Crystal	Space group	Theory	Volume [Å³ per atom]	measured
beryllium sulphate (BeSO4)	F-43m	DFT-PBE	15.0	BeSO4 (I-4): volume = 11.59 Å³/atom (diffraction)